First-principles data

Bi2 S3, two-dimensional crystal, -2% in-plane biaxial strain
functional: DFT-LDA
reciprocal of the direction-averaged inverse hole effective mass: 0.415 m0
total energy per atom referenced to zero strain: 7.601 meV atom⁻¹
mean in-plane stress (σ<sub>xx</sub> + σ<sub>yy</sub>)/2 (negative in compression): -2.118 N/m

Cd1 O8 W2 Zn1 (P2, no. 3)
functional: GGA-PBEsol
remark: doubtful
reciprocal of the direction-averaged inverse hole effective mass: 1.050 m0

O1 S3 Zn4 (Cm, no. 8), (010) plane strained biaxially by -1.2%
functional: PBEsol+D3
reciprocal of the direction-averaged inverse hole effective mass: 0.398 m0
total energy per atom referenced to zero strain: 1.998 meV atom⁻¹
⟨σ<sub>∥</sub>⟩ (tension positive): -1.525 GPa

Na2PtO2 (Immm), +1.2% biaxial strain in the (001) plane
functional: GGA-PBE
remark: doubtful
reciprocal of the direction-averaged inverse hole effective mass: 2.424 m0

Hf1 O8 Si2 Zr1 (Cmm2, no. 35)
functional: DFT-LDA
reciprocal of the direction-averaged inverse hole effective mass: 2.181 m0

Ba2 La1 Nb1 O6 (C2/m, no. 12), (100) plane strained biaxially by -3%
functional: DFT-LDA
remark: doubtful
reciprocal of the direction-averaged inverse hole effective mass: 3.203 m0

As1 I5 Mg4 (I4/mmm, no. 139)
functional: vdW-DF-C09
reciprocal of the direction-averaged inverse hole effective mass: 0.573 m0

Li8 O6 Pt1 (R-3, no. 148), under 2.5 GPa pressure
functional: GGA-PBEsol
reciprocal of the direction-averaged inverse hole effective mass: 2.426 m0

ordered Al<sub>0.25</sub>In<sub>0.75</sub>N (Cm, no. 8)
functional: DFT-LDA
reciprocal of the direction-averaged inverse hole effective mass: 0.227 m0

Al1 Ga1 In2 S6 (R3, no. 146)
functional: PBE+D2
reciprocal of the direction-averaged inverse hole effective mass: 0.694 m0

LiNbO3-type LiTaO<sub>3</sub>, (0001) plane strained biaxially by +1.2%
functional: GGA-PBE
remark: doubtful
reciprocal of the direction-averaged inverse hole effective mass: 2.132 m0

3R-MoS<sub>2</sub>
functional: PBE+D3(BJ)
reciprocal of the direction-averaged inverse hole effective mass: 0.682 m0
measured: MoS2 (2H, P63/mmc): hole mass = 0.8 m_e (in the basal plane, 20 K, ARPES)

elpasolite Cs<sub>2</sub>LiLaCl<sub>6</sub> (Fm-3m, no. 225), +2.25% shear, axes [001] and [110]
functional: DFT-LDA
remark: doubtful
reciprocal of the direction-averaged inverse hole effective mass: 1.724 m0

B1 Li1 S4 Si1 (I-4, no. 82)
functional: r2SCAN meta-GGA
reciprocal of the direction-averaged inverse hole effective mass: 0.609 m0

Mn3NiF8 (P2/m)
functional: AM05
remark: doubtful
reciprocal of the direction-averaged inverse hole effective mass: 3.590 m0

YSc2N3 (P4/mmm)
functional: SCAN
reciprocal of the direction-averaged inverse hole effective mass: 0.346 m0

HfTiO4 (Pmn21), -3% uniaxial strain along [010]
functional: GGA-PBEsol
remark: doubtful
reciprocal of the direction-averaged inverse hole effective mass: 3.485 m0

Ga1 In1 S1 Se1 (P3m1, no. 156), (0001) plane strained biaxially by -1.5%
functional: GLLB-SC
reciprocal of the direction-averaged inverse hole effective mass: 0.383 m0

C2 Si1 Zr1 (P6<sub>3</sub>mc, no. 186), (0001) plane strained biaxially by -3%
functional: GLLB-SC
reciprocal of the direction-averaged inverse hole effective mass: 0.656 m0

hexagonal InGaO<sub>3</sub> (P6<sub>3</sub>/mmc, no. 194), under 6 GPa pressure
functional: DFT-LDA
reciprocal of the direction-averaged inverse hole effective mass: 1.566 m0

WGeSi2O8 (P3m1)
functional: revTPSS
reciprocal of the direction-averaged inverse hole effective mass: 2.208 m0

tetragonal Cu<sub>2</sub>HgI<sub>4</sub>
functional: GFN1-xTB (tight binding)
reciprocal of the direction-averaged inverse hole effective mass: 1.343 m0

Pb8Cd2S5Te5 (Cm), -1% uniaxial strain along [100]
functional: r2SCAN meta-GGA
remark: doubtful
reciprocal of the direction-averaged inverse hole effective mass: 0.500 m0

pyrochlore Pb2Ta2O7 (Fd-3m), at 3 GPa
functional: r2SCAN meta-GGA
remark: doubtful
reciprocal of the direction-averaged inverse hole effective mass: 2.165 m0

ordered Ga<sub>1.5</sub>Al<sub>0.5</sub>O<sub>3</sub> (Cm, no. 8), +3.6% uniaxial deformation along [100], cell otherwise fixed
functional: GGA-PBE
remark: doubtful
reciprocal of the direction-averaged inverse hole effective mass: 3.767 m0

cubic perovskite SrTiO<sub>3</sub>, +2% uniaxial deformation along [001], cell otherwise fixed
functional: vdW-DF
remark: doubtful
reciprocal of the direction-averaged inverse hole effective mass: 1.259 m0

Hf2 N2 S1 (P6<sub>3</sub>/mmc, no. 194)
functional: r2SCAN meta-GGA
reciprocal of the direction-averaged inverse hole effective mass: 0.450 m0
shear modulus (VRH average): 78.72 GPa
Hill Young's modulus E<sub>H</sub>: 206.1 GPa
c<sub>11</sub>: 298.7 GPa
c<sub>12</sub>: 164.7 GPa

MgGeN2 (P21/c), -1% biaxial strain in the (010) plane
functional: revTPSS
reciprocal of the direction-averaged inverse hole effective mass: 0.838 m0
total energy per atom referenced to zero strain: 2.775 meV atom⁻¹
⟨σ<sub>∥</sub>⟩ (tension positive): -1.697 GPa

cubic perovskite CaHfO<sub>3</sub>
functional: GGA-PBEsol
remark: doubtful
reciprocal of the direction-averaged inverse hole effective mass: 1.261 m0

Ag1 Cl6 Cs2 Y1 (Fm-3m, no. 225), (001) plane strained biaxially by +2%
functional: GGA-PBEsol
reciprocal of the direction-averaged inverse hole effective mass: 0.819 m0
total energy per atom referenced to zero strain: 2.551 meV atom⁻¹
⟨σ<sub>∥</sub>⟩ (tension positive): 0.698 GPa

cubic BaZrO<sub>3</sub>, +2.25% uniaxial deformation along [001], cell otherwise fixed
functional: mBJ
remark: doubtful
reciprocal of the direction-averaged inverse hole effective mass: 1.553 m0

Ag3 Cu3 N2 (P-4m2, no. 115)
functional: DFT-LDA
reciprocal of the direction-averaged inverse hole effective mass: 0.259 m0